Computed values

- CsCl-type rubidium bromide, uniaxial strain ε = +2.25% along [110]: PBEsol electron effective mass m* 0.31 m_e
- C5 Pb1 Si4 [I-4m2, no. 119]: GFN1-xTB (tight binding) bulk modulus B_0 183 GPa
- MgAl2H8 (magnesium aluminum hydride), sheet, biaxially strained in plane by +0.5%: PBEsol total energy per atom referenced to zero strain -0.002 meV atom⁻¹, mean in-plane stress (σ_xx + σ_yy)/2 (negative in compression) 0.131 N/m
- anti-CdCl2-type caesium oxide: r2SCAN atomic volume 34 Å3/atom [observed: volume = 33.10 Å³/atom (diffraction)]
- Cr2 F7 Rb1 [P2/m, no. 10]: PBE+U largest single-site spin moment (m_max) 2.900 μB
- w-boron nitride [P63mc, no. 186], under biaxial strain of +1% in the (10-10) plane: PBEsol (remark: without LO-TO splitting) highest Γ-point phonon frequency 1103 cm^-1 [observed: unstrained BN (hexagonal, AA' stacking, P63/mmc): highest zone-centre phonon = 1367 cm⁻¹ (infrared spectroscopy)]
- ordered Sn0.25Ge0.25Si0.5O2 [Pm, no. 6], under biaxial strain of -0.75% in the (100) plane: PBEsol atomic volume 9 Å3/atom
- K1 O6 Ru2 Sc1 [I-42m, no. 121]: WC ΔE_f -1.7 eV per atom